DFT results

## ScNi2Cd (Fm-3m)
TM results
mean atomic volume: 14.8 Å³/atom

## Tl<sub>2</sub>SbBi (P-4m2)
PET-OMat-S (machine-learned potential) results
mean atomic volume: 41.1 Å³/atom

## Ru2NiAl2 (I4mm), -2.4% uniaxial strain along [001]
r2SCAN meta-GGA results
mean transverse normal strain: 0.934 %

## CrScO<sub>4</sub> (I4<sub>1</sub>/amd), ferromagnetic order
OFR2 results
remark: doubtful: it includes the strain energy of another functional's geometry
ΔE<sub>f</sub>: -2.55 eV/atom

## wolframite-type iron(III) niobate, biaxially strained by +2% in the (001) plane
DFT (PBEsol) results
remark: doubtful: two programs disagree under PBEsol
CBM effective mass: 2.60 m_e

## Rb2HgF6 (Fm-3m), +1.6% uniaxial strain along [001]
DFT-LDA results
remark: doubtful: the average over energy may be far from the value at the Fermi level itself, and can even change the other way
electronic density of states near the Fermi level (within about 0.2 eV): 0.940 states/eV per atom

## Sn<sub>2</sub>Pb<sub>2</sub>SSe<sub>3</sub> (P4mm)
BEEF-vdW results
remark: without LO-TO splitting
top zone-centre optical mode: 192 cm-1

## MoCrV8 (No. 12)
HSE06 hybrid DFT results
remark: doubtful: it relaxed to a cell whose proportions differ from the given one's by over 8%
electronic density of states near the Fermi level (within about 0.2 eV): 0.824 states/eV per atom

## SnCuPtSc (F-43m), lattice parameters set to ScPtCuGa values
HSE12s results
computed E<sub>gap</sub>: 0.00 eV

## Ir<sub>3</sub>FeHf<sub>2</sub> (Cmmm), -0.75% uniaxial strain parallel to [001]
PBEsol+DMFT results
largest long-lived d-shell local moment in the paramagnetic state: 1.931 μ_B
largest instantaneous d-shell magnetic moment: 2.375 μ_B

## Ni<sub>3</sub>HfSi<sub>4</sub> (Pm), biaxially strained by -1.5% in the (010) plane
r2SCAN meta-GGA results
unit-cell parameter a: 4.888 Å
unit-cell edge length b: 3.539 Å
unit-cell parameter c: 6.395 Å
density: 7.249 g/cm³
⟨d<sub>NN</sub>⟩: 2.330 Å
shortest center-to-vertex distance in the Ni coordination polyhedron: 2.257 Å

## Ni2Fe (P2/m)
DFT (PBEsol) results
shortest center-to-vertex distance in the Ni coordination polyhedron: 2.439 Å
distance from nickel to the furthest atom in its first coordination sphere: 2.494 Å

## Cu<sub>3</sub>AsS<sub>4</sub> (Pmn2<sub>1</sub>)
PET-OMAD-S (machine-learned potential) results
ΔE<sub>f</sub>: -0.24 eV/atom
measured: formation enthalpy -172.2 kJ/mol, or -0.2231 eV/atom (powder, 298 K, EMF)

## WV (Pm-3m)
DFT (PBEsol) results
incompressibility: 266 GPa

## TlPd<sub>2</sub>La<sub>2</sub> (P4/mbm), at 4.5 GPa
MACE-MPA-0 (machine-learned potential) results
mean atomic volume: 23.9 Å³/atom

## Fe2Pd3Pt2Ni (Amm2), -4.5% uniaxial strain along [010]
DFT (PBEsol) results
remark: doubtful
strain energy: 27.69 meV/atom

## Ni5Ge2Si3 (P2/m), at 4.5 GPa
DFT (PBEsol) results
mean atomic volume: 11.7 Å³/atom

## Pd<sub>2</sub>Pt<sub>3</sub>Fe<sub>4</sub> (C2/m)
r2SCAN meta-GGA results
electronic density of states near the Fermi level (within about 0.2 eV): 0.624 states/eV per atom
spin polarization near the Fermi level: -62.91 %
largest local spin magnetic moment μ<sub>spin</sub>: 3.246 μ_B

## Zr<sub>3</sub>O (R-3c)
DFT-LDA results
mean atomic volume: 17.1 Å³/atom
measured: volume 17.83 Å³/atom (diffraction)

## BaRb<sub>2</sub>SiSe<sub>4</sub> (I-42m)
r2SCAN meta-GGA results
remark: doubtful
harmonic average of the effective mass of holes over crystal directions: 1.523 m_e

## MgPtF6 (P-31c)
DFT (PBEsol) results
remark: doubtful
harmonic average of the effective mass of holes over crystal directions: 4.607 m_e

## CoLiF<sub>4</sub> (Cmmm)
DFT-LDA results
remark: not the ground state
computed E<sub>gap</sub>: 0.00 eV

## Zr4CrCN4 (I4mm)
DFT (PBEsol) results
mean atomic volume: 11.5 Å³/atom

## Ga<sub>2</sub>Mn<sub>2</sub>Y<sub>2</sub>Si (C2/m)
DFT (PBEsol) results
mean atomic volume: 17.8 Å³/atom

## PbCaP<sub>2</sub>O<sub>8</sub> (C2/c), lattice parameters set to CaGeP<sub>2</sub>O<sub>8</sub> values
DFT (PBEsol) results
E<sub>onset</sub> (α = 10 μm⁻¹): 3.135 eV
R at 589 nm: 12.42 %
refractive index at 589 nm: 2.088
imaginary refractive index (589 nm): 0.000
refractive index at 193 nm: 1.856
imaginary refractive index (193 nm): 0.247

## AlGa<sub>3</sub>P<sub>3</sub>As (Pmm2)
DFT (PBEsol) results
mean atomic volume: 20.8 Å³/atom

## HIrS<sub>2</sub> (Pmn2<sub>1</sub>)
r2SCAN+rVV10 results
remark: doubtful
CBM effective mass: 0.24 m_e

## GaAl<sub>3</sub>Fe<sub>2</sub> (C2)
B1WC results
computed smallest direct gap: 1.410 eV

## Zn2SSe (P3m1)
Stillinger-Weber (force field) results
elastic modulus C<sub>44</sub>: 35.41 GPa
ν<sub>VRH</sub>: 0.320
longitudinal acoustic velocity (polycrystalline average): 5.255 km/s
aggregate shear-wave velocity V<sub>S</sub>: 2.706 km/s
Debye temperature derived from elastic moduli: 324.9 K

## Bi<sub>2</sub>Ca<sub>2</sub>Sr<sub>2</sub>Se (I4/mmm), at 4 GPa
r2SCAN meta-GGA results
mean atomic volume: 32.8 Å³/atom

## CrTa<sub>2</sub>ZrC<sub>4</sub> (R3m)
DFT (PBEsol) results
computed E<sub>gap</sub>: 0.00 eV

## Ti<sub>3</sub>Si<sub>5</sub>C<sub>8</sub> (P3m1)
r2SCAN meta-GGA results
remark: doubtful
harmonic average of the effective mass of holes over crystal directions: 0.703 m_e